DFT results

At the r2SCAN+U level, Cs3FeI3Br2F (Pc) shows a maximum on-site magnetic moment of 3.69 μB, a spontaneous magnetization of 0.00 T and an energy gain of the FM state over the most stable alternative spin configuration of -9.7 meV per magnetic atom. According to r²SCAN, NaMoSi2O6 (P-1) has a maximum on-site magnetic moment of 1.24 μB, a spontaneous magnetization of 0.00 T and an energy gain of the FM state over the most stable alternative spin configuration of -168 meV per magnetic atom. According to r²SCAN, Cu5O4F (P21) has a maximum on-site magnetic moment of 0.62 μB, a spontaneous magnetization of 0.00 T and an energy gain of the FM state over the most stable alternative spin configuration of -29 meV per magnetic atom. According to r2SCAN+rVV10, VSe2 (F-43m) has a maximum on-site magnetic moment of 1.30 μB, a spontaneous magnetization of 0.21 T, a magnitude of the spin polarisation of the Fermi-level density of states of 75 % and an energy gain of the FM state over the most stable alternative spin configuration of 6.8 meV per magnetic atom. At the r²SCAN level, VH2 (I4/mmm) shows a maximum on-site magnetic moment of 1.31 μB, a spontaneous magnetization of 0.00 T, a magnitude of the spin polarisation of the Fermi-level density of states of 0.00 % and an energy gain of the FM state over the most stable alternative spin configuration of -139 meV per magnetic atom. At the r²SCAN level, CeYH4 (P4/mmm) (remark: the magnetic order is undecided) shows a maximum on-site magnetic moment of 0.94 μB, a spontaneous magnetization of 0.18 T and a magnitude of the spin polarisation of the Fermi-level density of states of 31 %. According to r2SCAN+U, Eu2MoO4 (Pbca) (remark: the magnetic order is undecided) has a maximum on-site magnetic moment of 6.35 μB, a spontaneous magnetization of 0.00 T, a magnitude of the spin polarisation of the Fermi-level density of states of 0.00 % and an energy gain of the FM state over the most stable alternative spin configuration of -36 meV per magnetic atom. According to r2SCAN+rVV10, NbTeF2 (P-1) has a maximum on-site magnetic moment of 0.62 μB and a spontaneous magnetization of 0.00 T. At the r²SCAN level, MnAu (P4/mmm) shows a maximum on-site magnetic moment of 4.20 μB, a spontaneous magnetization of 0.00 T, a magnitude of the spin polarisation of the Fermi-level density of states of 0.00 % and an energy gain of the FM state over the most stable alternative spin configuration of -114.7 meV per magnetic atom. In the lab, MnAu (P4/mmm) shows an ordered moment of 4.2 μB (body-centred tetragonal, c/a < 1, for Mn). According to r²SCAN, Ti4MnGa3 (P4/mmm) has a maximum on-site magnetic moment of 3.46 μB, a spontaneous magnetization of 0.03 T, a magnitude of the spin polarisation of the Fermi-level density of states of 39 % and an energy gain of the FM state over the most stable alternative spin configuration of 15 meV per magnetic atom. At the r2SCAN+U level, Mo2O5 (Cccm) shows a maximum on-site magnetic moment of 1.49 μB, a spontaneous magnetization of 0.00 T and an energy gain of the FM state over the most stable alternative spin configuration of -6 meV per magnetic atom. At the r2SCAN+rVV10 level, CuTaWO7 (P-1) shows a maximum on-site magnetic moment of 0.98 μB, a spontaneous magnetization of 0.00 T and an energy gain of the FM state over the most stable alternative spin configuration of -74 meV per magnetic atom. According to r²SCAN, CeCuSe2 (P21/c) (remark: the magnetic order is undecided) has a maximum on-site magnetic moment of 1.00 μB, a spontaneous magnetization of 0.13 T and an energy gain of the FM state over the most stable alternative spin configuration of 0.0 meV per magnetic atom. At the r²SCAN level, Ni3V2O6 (C2/m) shows a maximum on-site magnetic moment of 1.59 μB, a spontaneous magnetization of 0.00 T and an energy gain of the FM state over the most stable alternative spin configuration of -27 meV per magnetic atom. According to r2SCAN+U, cubic SrCoO3 has a maximum on-site magnetic moment of 2.44 μB, a spontaneous magnetization of 0.60 T, a magnitude of the spin polarisation of the Fermi-level density of states of 13 % and an energy gain of the FM state over the most stable alternative spin configuration of 6 meV per magnetic atom. When SrCoO3 (Pm-3m) is measured, the ordered moment is 2.1 μB (cubic perovskite, polycrystal, for Co, electrochemical synthesis) and the net moment is 0.5 μB/atom (on a bulk sample). At the r²SCAN level, La3V4Fe3 (P4/nmm) shows a maximum on-site magnetic moment of 2.16 μB, a spontaneous magnetization of 0.10 T and a magnitude of the spin polarisation of the Fermi-level density of states of 19 %. According to r2SCAN+U, MnTiIrO6 (Pmn21) has a maximum on-site magnetic moment of 3.07 μB, a spontaneous magnetization of 0.25 T and an energy gain of the FM state over the most stable alternative spin configuration of 6 meV per magnetic atom. According to r²SCAN, Li3Nb2O6 (R32) has a maximum on-site magnetic moment of 0.27 μB, a spontaneous magnetization of 0.11 T, a magnitude of the spin polarisation of the Fermi-level density of states of 76 % and an energy gain of the FM state over the most stable alternative spin configuration of 6 meV per magnetic atom. At the r2SCAN+U level, Cu3Ni2Re2O12 (Pn-3) (remark: the magnetic order is undecided) shows a maximum on-site magnetic moment of 1.72 μB, a spontaneous magnetization of 0.41 T and an energy gain of the FM state over the most stable alternative spin configuration of 0.0 meV per magnetic atom. According to r2SCAN+rVV10, NbRuS4 (C2/m) (remark: the magnetic order is undecided) has a maximum on-site magnetic moment of 0.56 μB, a spontaneous magnetization of 0.00 T, a magnitude of the spin polarisation of the Fermi-level density of states of 0.00 % and an energy gain of the FM state over the most stable alternative spin configuration of -1 meV per magnetic atom. According to r²SCAN, FeRuO4 (Cmmm) has a maximum on-site magnetic moment of 3.63 μB, a spontaneous magnetization of 0.40 T and an energy gain of the FM state over the most stable alternative spin configuration of 101 meV per magnetic atom. At the r²SCAN level, Sr3RuO5 (P4/nbm) (remark: the magnetic order is undecided) shows a maximum on-site magnetic moment of 1.10 μB, a spontaneous magnetization of 0.18 T, a magnitude of the spin polarisation of the Fermi-level density of states of 100 % and an energy gain of the FM state over the most stable alternative spin configuration of 0.0 meV per magnetic atom. According to r2SCAN+rVV10, Co3AsP (Pnma) has a maximum on-site magnetic moment of 1.26 μB, a spontaneous magnetization of 0.00 T, a magnitude of the spin polarisation of the Fermi-level density of states of 0.00 % and an energy gain of the FM state over the most stable alternative spin configuration of -18 meV per magnetic atom. At the r2SCAN+rVV10 level, Cu2SnO5 (C2/c) shows a maximum on-site magnetic moment of 0.91 μB, a spontaneous magnetization of 0.00 T and an energy gain of the FM state over the most stable alternative spin configuration of -82 meV per magnetic atom.